Calculated properties

compound  space group  system  method  remark  result  experiment
SrCuGe3  I4mm  -  DFT (LDA)  -  electronic density of states near the Fermi level (within about 0.2 eV) 0.224 states/eV per atom  -
Ba4AgAs  P2/m, No. 10  -  DFT (LDA)  -  electronic density of states near the Fermi level (within about 0.2 eV) 1.078 states/eV per atom  -
NiAlAs  F-43m, No. 216  on the lattice of NiAlP  SCAN  -  electronic density of states near the Fermi level (within about 0.2 eV) 0.181 states/eV per atom; mean Fermi speed 5.840 10⁵ m/s; maximum local spin moment 0.000 Bohr magnetons  -
VRhGa  I4mm, No. 107  -  HSE03  -  electronic density of states near the Fermi level (within about 0.2 eV) 0.561 states/eV per atom; mean Fermi speed 4.022 10⁵ m/s  -
TiRh2  Cmmm  -  DFT (LDA)  -  electronic density of states near the Fermi level (within about 0.2 eV) 0.681 states/eV per atom  -
Si4C3Ge  Pmm2, No. 25  +2% biaxial strain in the (001) plane, other dimensions held  DFT (r2SCAN)  -  electronic density of states near the Fermi level (within about 0.2 eV) 0.093 states/eV per atom; average in-plane stress (tensile positive) 6.874 GPa  -
B11 TiAg  -  -  DFT (r2SCAN)  doubtful: the average over energy may be far from the value at the Fermi level itself, and can even change the other way  electronic density of states near the Fermi level (within about 0.2 eV) 0.411 states/eV per atom  -
PdIn4Sb  C2/m, No. 12  -  optB86b-vdW  -  electronic density of states near the Fermi level (within about 0.2 eV) 0.435 states/eV per atom  -
Ti2NiSi2  P4/mbm, No. 127  -  hybrid DFT (HSE06)  -  electronic density of states near the Fermi level (within about 0.2 eV) 0.349 states/eV per atom; Hill shear modulus 113.5 GPa; Hill-averaged Young's modulus 280.4 GPa; elastic stiffness coefficient c11 308.9 GPa; elastic stiffness coefficient c12 97.64 GPa; elastic stiffness coefficient c13 129.1 GPa  -
MoNi2Al  P4/mmm, No. 123  +1.5% shear strain between [110] and [001]  DFT (r2SCAN)  -  electronic density of states near the Fermi level (within about 0.2 eV) 0.757 states/eV per atom; mean Fermi speed 3.852 10⁵ m/s; E_strain 1.351 meV atom⁻¹; shear stress τ 2.352 GPa  -
ZrNi5  Cmmm, No. 65  +1.6% uniaxial strain along [010], other dimensions held  r2SCAN+SOC  -  electronic density of states near the Fermi level (within about 0.2 eV) 1.022 states/eV per atom; E_strain 2.424 meV atom⁻¹; applied uniaxial stress (σ > 0 for tension) 3.889 GPa  -
Hf3Si2  P4/mbm, No. 127  -3% biaxial strain in the (110) plane, other dimensions held  DFT (LDA)  -  electronic density of states near the Fermi level (within about 0.2 eV) 0.682 states/eV per atom  -
TaZrMo4  F-43m, No. 216  on the lattice of HfZrMo4  PBEsol+SOC  -  electronic density of states near the Fermi level (within about 0.2 eV) 0.694 states/eV per atom  -
Tl2At3  I4_1/amd, No. 141  -  MVS  doubtful: the k-mesh, or the interpolation on it, may be too coarse  electronic density of states near the Fermi level (within about 0.2 eV) 0.123 states/eV per atom  -
L10 FePt  P4/mmm, No. 123  +3% uniaxial strain along [100], other dimensions held  r2SCAN+SOC  -  electronic density of states near the Fermi level (within about 0.2 eV) 0.666 states/eV per atom; maximum local spin moment 3.285 Bohr magnetons; maximum absolute m_orb over all atomic sites 0.062 Bohr magnetons  FePt (P4/mmm): ordered moment = 2.8 μB (for Fe, by neutron diffraction, on a bulk sample)
BaPdZn2Sn  Imm2, No. 44  at 2 GPa  hybrid DFT (HSE06)  -  electronic density of states near the Fermi level (within about 0.2 eV) 0.278 states/eV per atom  -
SrIn3  R-3m  -  r2SCAN+D4  -  electronic density of states near the Fermi level (within about 0.2 eV) 0.331 states/eV per atom; mean Fermi speed 7.695 10⁵ m/s  -
AgZnBi  C2/m, No. 12  -  hybrid DFT (HSE06)  -  electronic density of states near the Fermi level (within about 0.2 eV) 0.206 states/eV per atom  -
Mg2ZrN2  P-3m1, No. 164  -3% uniaxial strain along [0001], other dimensions held  MN15-L  -  electronic density of states near the Fermi level (within about 0.2 eV) 0.223 states/eV per atom  -
Sc2Ru3Pt  R-3m, No. 166  -  DFT-PBEsol  -  electronic density of states near the Fermi level (within about 0.2 eV) 0.730 states/eV per atom; Hill shear modulus 79.76 GPa; Hill-averaged Young's modulus 212.1 GPa; elastic stiffness coefficient c11 320.5 GPa; elastic stiffness coefficient c12 191.7 GPa; elastic stiffness coefficient c13 124.9 GPa  -
Gd2AsO2  I4/mmm  -  WC  -  electronic density of states near the Fermi level (within about 0.2 eV) 0.174 states/eV per atom; spin polarisation near the Fermi level -2.80 %; maximum local spin moment 6.887 Bohr magnetons  -
ordered Ba0.5Sr0.25Ca0.25  Cmm2, No. 35  -  vdW-DF3-opt1  -  electronic density of states near the Fermi level (within about 0.2 eV) 1.206 states/eV per atom  -
Lu2IrNi3  R-3m, No. 166  -  DFT-PBEsol  -  electronic density of states near the Fermi level (within about 0.2 eV) 0.918 states/eV per atom  -
Sc2SbTe  R-3m  -  DFT-PBEsol  -  electronic density of states near the Fermi level (within about 0.2 eV) 0.508 states/eV per atom; mean Fermi speed 5.006 10⁵ m/s; Hill shear modulus 38.62 GPa; Hill-averaged Young's modulus 97.80 GPa; elastic stiffness coefficient c11 119.2 GPa; elastic stiffness coefficient c12 37.82 GPa  -